First-principles data

Calculations on a two-dimensional structure of indium monotelluride with HSEsol yield a theoretical bandgap energy of 2.36 eV.
With PBE, we obtain for lacunar spinel Mo4GaSe8 (remark: doubtful) a near-Fermi-level density of states (DOS, window half-width ≈ 0.4 eV) of 0.375 states/eV per atom and a degree of spin polarisation around EF of -25.04 %.
Calculations on alpha-quartz silica [P3_121] ((0001) in-plane biaxial strain of +1%) with non-SCC DFTB (tight binding) yield a volume of 12.5 Å³/atom. When unstrained SiO2 (P3221) is measured, the volume is 12.55 Å³/atom (diffraction).
With PBE, we obtain for rutile SnO2 [P42/mnm] (+2.4% biaxial strain in the (110) plane, other dimensions held) a lowest q = 0 optical phonon frequency ν_opt (minus sign if imaginary) of 122.6 1/cm.
Calculations on diphosphorus triselenide [Pnma] with LDA yield a theoretical bandgap energy of 0.26 eV.
Calculations on InGaP2 [R-3m] with r²SCAN yield a ΔHf of -0.05 eV atom⁻¹.
Calculations on In3P2As [Pmm2] (-1% biaxial strain in the (001) plane) with PBEsol (remark: doubtful: the gap is so narrow that the bands may be inverted) yield a CBM effective mass of 0.02 m0.
Calculations on PbBi2ZrO6 [Pmm2] with r²SCAN yield a CBM effective mass of 0.57 m0.
Calculations on Ba2RuTaO6 [Fm-3m] with MACE-MPA-0 (machine-learned potential) yield a ΔHf of -2.60 eV atom⁻¹.
Calculations on Sn3SiO8 [P2] (+3% uniaxial strain along [100], other dimensions held) with PBEsol (remark: doubtful) yield a hole conductivity effective mass (directional harmonic mean) of 2.236 m0.
Calculations on W7Mo [C2/m] ((001) in-plane biaxial strain of +2.4%) with GFN1-xTB (tight binding) yield a volume of 17.7 Å³/atom.
With PBEsol, we obtain for YScIn4N6 [Cm] (remark: doubtful) a hole conductivity effective mass (directional harmonic mean) of 3.380 m0.
Calculations on VWMo2Si8 [I-4m2] with PBEsol (remark: doubtful: the average over energy may be far from the value at the Fermi level itself, and can even change the other way) yield a near-Fermi-level density of states (DOS, window half-width ≈ 0.4 eV) of 0.262 states/eV per atom.
With MACE-MPA-0 (machine-learned potential), we obtain for TaAlN2 [P-6] a lowest q = 0 optical phonon frequency ν_opt (minus sign if imaginary) of -121.0 1/cm.
With PBE, we obtain for a two-dimensional structure of WMoO6 (remark: doubtful) a valence band maximum below the vacuum level of 8.25 eV.
Calculations on Lu2YAlO6 [I4/m] with MACE-MPA-0 (machine-learned potential) yield a ΔHf of -3.28 eV atom⁻¹.